First-principles data

crystal  symmetry  method  remark  result  measured
Cu5Co3Mn2S8  I-42m, no. 121  r²SCAN  -  largest atomic moment 3.91 μB; magnetisation 0.23 T; size of the spin polarisation at Fermi level 100 %  -
TiVS2  P-3m1  GGA-PBE  -  largest atomic moment 0.81 μB; magnetisation 0.00 T; size of the spin polarisation at Fermi level 0.0 %; lead of parallel spins over the best other order -10 meV per magnetic atom  -
K3OsTa2O9  P-3m1  r²SCAN  -  largest atomic moment 1.21 μB; magnetisation 0.00 T; lead of parallel spins over the best other order -147 meV per magnetic atom  -
YFe4Si2  Pnnm, no. 58  r²SCAN  -  largest atomic moment 2.58 μB; magnetisation 1.07 T; size of the spin polarisation at Fermi level 24 %; lead of parallel spins over the best other order 8 meV per magnetic atom  -
Li2TcBr6  P-31m  r2SCAN+rVV10  -  largest atomic moment 2.10 μB; magnetisation 0.00 T; lead of parallel spins over the best other order -25 meV per magnetic atom  -
AlMoO4  Cmmm, no. 65  r2SCAN+U  -  largest atomic moment 0.53 μB; magnetisation 0.00 T; lead of parallel spins over the best other order -46.5 meV per magnetic atom  -
Sr3CoMnO7  I4mm, no. 107  r²SCAN  the magnetic order is undecided  largest atomic moment 2.51 μB; magnetisation 0.00 T; size of the spin polarisation at Fermi level 0.0 %; lead of parallel spins over the best other order -6 meV per magnetic atom  -
Be4CrF11  Pmna, no. 53  r2SCAN+U+rVV10  the magnetic order is undecided  largest atomic moment 2.40 μB; magnetisation 0.13 T  -
Cs2NaNbF6  Fm-3m, no. 225  r²SCAN  -  largest atomic moment 1.00 μB; magnetisation 0.00 T  -
CuAuO2  C2/m, no. 12  GGA-PBE  -  largest atomic moment 0.11 μB; magnetisation 0.05 T; size of the spin polarisation at Fermi level 48 %  -
Sr2Os2O7  Fd-3m  r²SCAN  -  largest atomic moment 1.11 μB; magnetisation 0.00 T; lead of parallel spins over the best other order -220 meV per magnetic atom  -
Fe2CuBe3  P6_3/mmc, no. 194  r²SCAN  -  largest atomic moment 2.59 μB; magnetisation 0.95 T; size of the spin polarisation at Fermi level 45 %; lead of parallel spins over the best other order 122 meV per magnetic atom  -
ScNiH3  Cmcm, no. 63  r²SCAN  the magnetic order is undecided  largest atomic moment 0.49 μB; magnetisation 0.20 T; size of the spin polarisation at Fermi level 41 %; lead of parallel spins over the best other order 2 meV per magnetic atom  -
FeOF  P4/mbm, no. 127  r2SCAN+U  -  largest atomic moment 3.83 μB; magnetisation 0.00 T; lead of parallel spins over the best other order -265 meV per magnetic atom  FeOF (P42/mnm): ordered moment = 4.8 μB (for Fe, 4.2 K)
Zn2VO4  Imma, no. 74  r2SCAN+U  -  largest atomic moment 0.80 μB; magnetisation 0.00 T; lead of parallel spins over the best other order -7 meV per magnetic atom  -
Eu2Au2Cd  Immm, no. 71  r²SCAN  -  largest atomic moment 6.86 μB; magnetisation 1.30 T; size of the spin polarisation at Fermi level 48 %; lead of parallel spins over the best other order 13 meV per magnetic atom  -
Rb3Li2Mn3O8  C2/m  r2SCAN+U  the magnetic order is undecided  largest atomic moment 3.15 μB; magnetisation 0.09 T; lead of parallel spins over the best other order -66 meV per magnetic atom  -
FeS  P321, no. 150  r²SCAN  -  largest atomic moment 3.19 μB; magnetisation 0.00 T  FeS (P-62c): ordered moment = 3.21 μB (for Fe)
MgMnRhSn  I-4m2, no. 119  r²SCAN  -  largest atomic moment 3.99 μB; magnetisation 0.72 T; size of the spin polarisation at Fermi level 16 %  -
NiMn2ReO6  R3, no. 146  r2SCAN+U  -  largest atomic moment 4.08 μB; magnetisation 0.00 T; lead of parallel spins over the best other order -15.9 meV per magnetic atom  -
NiBO3  Cmcm, no. 63  r2SCAN+U  -  largest atomic moment 1.79 μB; magnetisation 0.00 T; lead of parallel spins over the best other order -9 meV per magnetic atom  -
Cs3Co2TaO8  P-3m1  r2SCAN+U  -  largest atomic moment 2.90 μB; magnetisation 0.00 T; lead of parallel spins over the best other order -41 meV per magnetic atom  -
TlFeO2  I-4  r2SCAN+U  -  largest atomic moment 3.70 μB; magnetisation 0.10 T; lead of parallel spins over the best other order -293 meV per magnetic atom  -
Co2NbO6  P-31m, no. 162  r²SCAN  -  largest atomic moment 0.32 μB; magnetisation 0.14 T; size of the spin polarisation at Fermi level 100 %; lead of parallel spins over the best other order 25 meV per magnetic atom  -
Ca2CuOsO6  P2_1/c, no. 14  r²SCAN  -  largest atomic moment 0.83 μB; magnetisation 0.10 T; size of the spin polarisation at Fermi level 100 %  -
Li3Co4O7  Cm, no. 8  r2SCAN+U  -  largest atomic moment 2.54 μB; magnetisation 0.00 T; lead of parallel spins over the best other order -12 meV per magnetic atom  -
TaFeGe  P4/nmm  r²SCAN  -  largest atomic moment 2.73 μB; magnetisation 0.00 T; size of the spin polarisation at Fermi level 0.0 %; lead of parallel spins over the best other order -19.9 meV per magnetic atom  -
Na4IrO5  P-1, no. 2  r²SCAN  -  largest atomic moment 1.08 μB; magnetisation 0.00 T; lead of parallel spins over the best other order -26 meV per magnetic atom  -
Mn3Fe2B2  Amm2, no. 38  r²SCAN  -  largest atomic moment 3.14 μB; magnetisation 0.00 T; size of the spin polarisation at Fermi level 0.0 %; lead of parallel spins over the best other order -26 meV per magnetic atom  -
NaMnO2  I-42d  r2SCAN+U  -  largest atomic moment 3.15 μB; magnetisation 0.00 T; lead of parallel spins over the best other order -43.5 meV per magnetic atom  NaMnO2 (C2/m): ordered moment = 2.92 μB (for Mn, neutron powder diffraction)
PbAc2MnO6  P2_1/c, no. 14  HSE06  -  largest atomic moment 2.69 μB; magnetisation 0.00 T; lead of parallel spins over the best other order -5 meV per magnetic atom  -
Fe3AlO6  R3, no. 146  r²SCAN  -  largest atomic moment 3.80 μB; magnetisation 0.60 T; lead of parallel spins over the best other order -262 meV per magnetic atom  -